Simulation summary

vdW-DF3-opt2 predicts that Zn (Fm-3m) has a V/N of 14.5 A^3/atom. When Zn (P63/mmc) is measured, the volume is 15.21 Å³/atom (diffraction).
r²SCAN predicts that ordered CaAuSb0.75As0.25 (Imm2) has a V/N of 24.8 A^3/atom.